PBEsol run on alpha-CrO4Sr2 finished: mean atomic volume = 12.6 Å³/atom [lab value: CrO4Sr2 (Pna21): volume 14.80 Å³/atom (diffraction)]
MACE-MPA-0 (machine-learned potential) run on YSc3Ge8 (C222) finished: mean atomic volume = 20.4 Å³/atom